Calculated properties

MnP-type WP (No. 62), -2% strain applied along the [100] axis by r2SCAN+SOC -> average volume per atom 14.4 Å3/atom; vs measured: unstrained WP (Pnma): volume 14.39 Å³/atom (diffraction)
ordered Si0.25Ge0.75O2 (No. 1) by DFT (r2SCAN) -> average volume per atom 15.8 Å3/atom
In2GaAlP4 (No. 160) by r2SCAN+SOC -> average volume per atom 23.0 Å3/atom
MgSc2HfN4 (No. 10), +2% strain applied along the [100] axis by HISS+SOC -> average volume per atom 11.3 Å3/atom
CoPtCu10 (No. 12), P = 6 GPa by DFT (r2SCAN) -> average volume per atom 11.5 Å3/atom
BaMg4Pb2Si (P4/mmm) by DFT (r2SCAN) -> average volume per atom 27.1 Å3/atom
In2AlGaP3As (No. 8) by hybrid DFT (HSE06) -> average volume per atom 23.6 Å3/atom
CdY2PbO6 (R3) by SevenNet-l3i5 (machine-learned potential) -> average volume per atom 14.9 Å3/atom
Rb4AlGa3Si2Ge2 (No. 44) by DFT (PBEsol) -> average volume per atom 29.2 Å3/atom
Hf2MoPt (P4/mmm) by hybrid DFT (HSE06) -> average volume per atom 18.1 Å3/atom
W2RuNi (Pmm2) by DFT (LDA) -> average volume per atom 13.5 Å3/atom
SrMgAu2In2 (No. 164) by DFT (PBEsol) -> average volume per atom 23.6 Å3/atom